First-principles data

Measurements on CaTiO3 (Pnma) at ambient pressure find a volume of 11.18 Å³/atom (298 K, diffraction). When cubic perovskite calcium titanate (external pressure of 2.5 GPa) is calculated with DFT (PBEsol), the volume is 11.2 Å³/atom.